DFT results

HSE06 predicts that Tl<sub>3</sub>BO<sub>3</sub> [#176] has a theoretical lowest direct bandgap of 2.23 eV and a theoretical E<sub>g</sub> (with SOC) of 2.07 eV. r2SCAN predicts that MgZrO<sub>3</sub> [#161] (remark: without LO-TO splitting) has a highest phonon wavenumber at q = 0 (without LO–TO splitting) of 739 1/cm. r2SCAN+rVV10 predicts that PaTe [#221] has a formation energy from the elements of -0.80 eV per atom. r2SCAN predicts that Ba<sub>2</sub>Tl<sub>3</sub>Al [#156] has a mass per unit volume of 7.66 g/cm³, a formation energy with respect to competing phases of 50 meV/atom, an E<sub>coh</sub> per atom of 2.74 eV per atom and an electronic density of states at the Fermi level N(E<sub>F</sub>) of 0.08 per eV per atom. r2SCAN+rVV10 predicts that K<sub>2</sub>UGeO<sub>6</sub> [#84] has a magnetic moment of 0.00 μB per atom. r2SCAN predicts that RbY(TeO<sub>3</sub>)<sub>2</sub> [#14] has a volume of 18.3 Å³ per atom. In the lab, RbY(TeO3)2 (Pnma) shows a volume of 17.90 Å³/atom (298 K, diffraction). r2SCAN+rVV10 gives Ag3TeI [Pmm2] a volume of 29.2 Å³ per atom. HSE06 gives AgAu<sub>3</sub>O<sub>6</sub> [#7] a theoretical band gap of 1.65 eV. HSE06 predicts that Tl2PtTiSe4 [I4/mcm] has a theoretical lowest direct bandgap of 1.03 eV. r2SCAN gives LuFeSn [#216] a magnetic moment of 0.00 μB per atom. isotropic Eliashberg theory in r2SCAN predicts that Ta<sub>3</sub>GaB<sub>4</sub> [#187] has a r2SCAN-based critical temperature within the isotropic Migdal–Eliashberg formalism of 0.8 K. r2SCAN gives SrCaIBr<sub>3</sub> [#7] a clamped-ion dielectric permittivity ε(∞) of 3.37. PBEsol gives NaAu2Si2 [I4/mmm] a mean linear thermal expansion coefficient at 300 K (full QHA, PBEsol) of 18.0 ppm/K and a magnitude ratio of negative to positive mode contributions to the CTE at 300 K (PBEsol) of 0.0 %. r2SCAN gives K<sub>6</sub>HgTe<sub>4</sub> [#186] a clamped-ion dielectric permittivity ε(∞) of 4.23. r2SCAN+rVV10 gives Ta<sub>3</sub>CsTe<sub>3</sub> [P6<sub>3</sub>/m] a mass per unit volume of 8.24 g/cm³ and an E<sub>coh</sub> per atom of 5.24 eV per atom. r2SCAN gives CrB-type ScSi an intrinsic (phonon-limited) resistivity along the easy transport direction at 300 K of 8.78 μΩ·cm, a ratio of the resistivity along the least conductive direction to that along the most conductive of 5.43, an electrical resistivity due to phonon scattering at 77 K, calculated with Ziman's formula and the r2SCAN functional of 1.44 μΩ·cm, a phonon-limited temperature coefficient of resistivity α (r2SCAN, 300 K) of 0.41 % per K, a Drude momentum relaxation time at T = 300 K calculated with r²SCAN of 17.0 fs and a r2SCAN plasma frequency of 4.01 eV. r2SCAN+rVV10 predicts that sodalite-type Li<sub>4</sub>Al<sub>3</sub>Si<sub>3</sub>O<sub>12</sub>Cl (remark: without LO-TO splitting) has a highest phonon wavenumber at q = 0 (without LO–TO splitting) of 1041 1/cm. r2SCAN, from the optical spectrum gives Pd<sub>3</sub>GaAl<sub>5</sub> [#156] a Drude plasma frequency of 8.11 eV. anisotropic Eliashberg theory in r2SCAN predicts that NbH [Cmme] has an anisotropic Eliashberg T<sub>c</sub> (r2SCAN) of 0.3 K. r2SCAN+D4 gives GeAsSe [#12] a mass per unit volume of 4.70 g/cm³. Measurements on GeAsSe (Pnna) find a density of 5.03 g/cm³ (X-ray density, X-ray diffraction). r2SCAN, with a core hole predicts that TiIr [#123] has an average Ir 4f7/2 binding energy (core-hole method) of 60.51 eV and a site-to-site spread in Ir 4f7/2 binding energy (max − min) of 0.00 eV. HSE06 gives BaAuTl<sub>2</sub>Bi [#63] a theoretical band gap of 0.00 eV. r2SCAN predicts that BaIr<sub>2</sub>P<sub>2</sub> [#139] has a fraction of incident solar radiation absorbed by a flat surface of 56 %, a quasi-static Q<sub>LSPR</sub> (−ε<sub>1</sub>/ε<sub>2</sub>) at 633 nm of 0.00, an optical reflectance for 633 nm light of 38 % and a daylight transmission through a film of thickness 10 nm of 40 %. PBE gives Ti<sub>4</sub>Mo<sub>3</sub>Zn [#99] a mass per unit volume of 7.04 g/cm³, a formation energy with respect to competing phases of -2 meV/atom, an E<sub>coh</sub> per atom of 5.28 eV per atom and an electronic density of states at the Fermi level N(E<sub>F</sub>) of 1.19 per eV per atom. GW (G0W0 from r2SCAN) gives ZnBr2 [P3121] a theoretical band gap of 5.62 eV. r2SCAN gives LaNiRh<sub>2</sub>B<sub>2</sub> [#65] a volume of 13.0 Å³ per atom. r2SCAN+rVV10 predicts that La<sub>3</sub>Ge<sub>2</sub>Cl<sub>3</sub> [#12] has a highest plasma frequency ω<sub>p</sub> in any direction of 2.54 eV and a maximum-to-median ratio of the three principal plasma frequencies of 1.1. PBE gives Ti<sub>6</sub>Ru<sub>5</sub>Cu<sub>3</sub> [#123] a minimum plasma frequency over all directions of 2.44 eV, a largest principal plasma frequency of 3.35 eV, a √⟨v_F²⟩ of 3.00 10⁵ m/s, a resistivity × mean free path (ρλ) of 18.1 10⁻¹⁶ Ω m², a resistivity–mean free path product along the most favorable axis of 15.5 10⁻¹⁶ Ω m² and a resistivity times electron mean free path along the axis where the product is largest of 27.0 10⁻¹⁶ Ω m². r2SCAN gives Ca<sub>2</sub>AlAsO<sub>6</sub> [#14] (remark: without LO-TO splitting) a highest phonon wavenumber at q = 0 (without LO–TO splitting) of 814 1/cm. r2SCAN gives D022 TaNi3 [I4/mmm] a mass per unit volume of 12.35 g/cm³, a formation energy with respect to competing phases of -73 meV/atom, an E<sub>coh</sub> per atom of 5.82 eV per atom and an electronic density of states at the Fermi level N(E<sub>F</sub>) of 0.36 per eV per atom. r2SCAN+rVV10 predicts that TlPd3O4 [Fm-3m] has a formation energy from the elements of -0.76 eV per atom. r2SCAN gives KGe<sub>5</sub>As<sub>5</sub>P<sub>2</sub> [#12] a clamped-ion dielectric permittivity ε(∞) of 10.70.